HfZr2SnO8 in P-1 by GGA-PBE => average volume per atom 13.0 Å³/atom
monoclinic PdAuSn6Bi2 (001) surface in P2, thickness t = 11.7 Å by GGA-PBEsol => average nearest-neighbour interatomic distance 2.795 Å, z_max − z_min of the slab's atomic positions 8.825 Å, minimum distance between any two atoms 2.709 Å
hexagonal Na8Cu4Ti4S15Cl in P-6m2 by GGA-PBE => density of states within about 0.4 eV of the Fermi energy 0.491 states/eV per atom
cubic Mn6MgInC2 in Fm-3m by WC => density of states within about 0.4 eV of the Fermi energy 0.928 states/eV per atom, DOS spin polarization near EF -28.23 %, maximum local spin moment 1.506 μB
Ga2TeS, isolated sheet by r²SCAN (remark: doubtful) => valence band maximum below the vacuum level 5.73 eV
NiAs2 in C2/c by GGA-PBEsol => wavenumber of the lowest-lying optical phonon at the Brillouin zone centre (negative if imaginary) 39.51 cm-1
Ta2TiC3 in Immm by MACE-MPA-0 (machine-learned potential) => average volume per atom 10.8 Å³/atom
monoclinic Sn2S3Te in P2_1/m by PBE+D3(BJ) => theoretical density 5.100 g/cm^3, average nearest-neighbour interatomic distance 2.616 Å, a 8.769 Å, lattice constant b 3.779 Å, lattice parameter c 9.080 Å, lattice angle β of the conventional cell 93.66 degrees
SnSiO4 in P-421m, (100) surface, 6.8 Å film by LAK => valence band maximum below the vacuum level 8.07 eV
monoclinic indium monoselenide in C2/m, isolated sheet, 4L by HSE06@PBE => calculated band-gap energy 1.89 eV [expt.: InSe (R3m): band gap 1.62 eV (nanostructure, 4 layers, 300 K, Photoluminescence)]
C54 titanium disilicide (001) surface, thickness t = 6.4 Å by revPBE => density of states within about 0.2 eV of the Fermi energy 0.912 states/eV per atom
monoclinic Ta3Nb3C2N4 in Pm by GGA-PBE => formation energy per atom -0.89 eV atom⁻¹
trigonal Al3P2As (11-20) surface in P3m1, thickness t = 5.9 Å by DFT-LDA => valence band maximum below the vacuum level 5.56 eV
HfZrNi2Sn2 in R3m, (11-20) surface, 4.2 Å film by DFT-LDA => surface energy γ 2.04 J m-2
cubic CoCuAl in F-43m by GGA-PBEsol => density of states within about 0.4 eV of the Fermi energy 0.971 states/eV per atom
trigonal MgAl2Si2 (11-20) surface in P-3m1, thickness t = 4.1 Å by DFT-LDA => valence band maximum below the vacuum level 4.66 eV
rhombohedral SnSb2S2Te2 in R-3m, neutral vacant Te site (VTe), 28-site supercell by DFT-LDA => density of states within about 0.4 eV of the Fermi energy 0.394 states/eV per atom
rhombohedral Sr2Pd3Pt in R-3m by PET-OMat-S (machine-learned potential) => G_Hill 34.75 GPa, polycrystalline Young's modulus (Hill) 91.97 GPa, highest zone-center phonon frequency of the computed cell 196.9 cm-1, formation energy referenced to the Fd-3m phases of SrPt2 and SrPd2 -3.369 meV per atom, Hill-averaged Poisson ratio 0.323, polycrystalline P-wave velocity 3.799 km/s
rhombohedral CoFe (11-20) surface in R-3m, thickness t = 7.6 Å by PET-OMat-S (machine-learned potential) => surface energy γ 2.44 J m-2
β-iron monoboride (001) surface, thickness t = 8.0 Å by GGA-PBE => surface energy γ 2.78 J m-2
CdO in F-43m by GGA-PBEsol => average volume per atom 16.3 Å³/atom [expt.: CdO (Fm-3m): volume 12.95 Å³/atom (diffraction)]
tetragonal Pb3Se2Te (110) surface in I4/mmm, thickness t = 6.2 Å by PBE0@PBE => valence band maximum below the vacuum level 4.90 eV
trigonal PbSi5Ge6 in P3m1, Sb-on-Ge substitution (SbGe) (site 2 of 6), 1/18 substitution by GGA-PBE => a 4.046 Å, lattice parameter c 20.27 Å, average of the 4 shortest interatomic distances from the doping site 2.630 Å, relative change in mean atomic volume 1.468 %
trigonal NiCuSb2 (11-20) surface in P-3m1, thickness t = 4.0 Å by r²SCAN => calculated band-gap energy 0.00 eV
tetragonal GeSi2N4 in I-42d, neutral Si-on-Ge antisite (SiGe), supercell size: 28 atoms, reference: pure elements by GGA-PBE => defect formation enthalpy ΔHf -2.27 eV
hexagonal lead bromide (PbBr2) in P6_3mc, isolated sheet, 4L by rev-vdW-DF2 (remark: doubtful) => EA 4.49 eV
CoCu3Sn4 in P-3m1, (10-10) surface, 7.0 Å film by SevenNet-l3i5 (machine-learned potential) => surface energy γ 0.71 J m-2
rhombohedral Zn5S4Se (11-20) surface in R3m, thickness t = 7.7 Å by optB88-vdW => valence band maximum below the vacuum level 6.23 eV
ScAlO3 perovskite in Pnma, (001) surface, 4.9 Å film by rigid-ion Morse (force field) => surface energy γ 2.11 J m-2
tetragonal MgCdSi2As4 in I-4 by GGA-PBEsol (remark: doubtful) => ε∞ (isotropic average) 11.79, static refractive index n(0) averaged over directions 3.434
monoclinic Ga2Al2N2AsP in P2 by DFT-LDA => average volume per atom 15.2 Å³/atom
rhombohedral AlNbN2 in R-3m, neutral vacant Nb site (VNb), supercell size: 28 atoms, reference: pure elements by DFT-LDA => defect formation enthalpy ΔHf 3.12 eV